Within optB88-vdW, 1T-TaSe2 [P-3m1] is found to have a volume of 22.9 Å³ per atom. As measured, TaSe2 (P63/mmc) has a volume of 21.75 Å³/atom (diffraction).
FeCoNi [P3m1] (+1.5% uniaxial strain along [0001]) was studied in MEAM (force field), where its volume equals 11.4 Å³ per atom.
PtPd3Ge2Si2 [Pm] (at 4 GPa) was studied in DFT (r2SCAN), where its volume equals 15.2 Å³ per atom.
titanium nitride was studied in DFT-PBEsol, where its volume equals 9.4 Å³ per atom. Measurements on it find a volume of 9.51 Å³/atom (diffraction).
Within DFT-PBEsol, Cs2BiAsO4 [C2, No. 5] is found to have a volume of 23.2 Å³ per atom.
Within PET-MAD-S 1.6 (machine-learned potential), YScF6 [P-3m1, No. 164] is found to have a volume of 13.3 Å³ per atom.
Cd7S3Se2Te2 [Imm2, No. 44] (-0.5% (010) biaxial strain) was studied in Stillinger-Weber (force field), where its volume equals 27.9 Å³ per atom.
tungsten disulfide [Pmn21, No. 31] was studied in PBE+D3(BJ), where its volume equals 17.8 Å³ per atom. In the lab, WS2 (R3m) shows a volume of 17.74 Å³/atom (diffraction).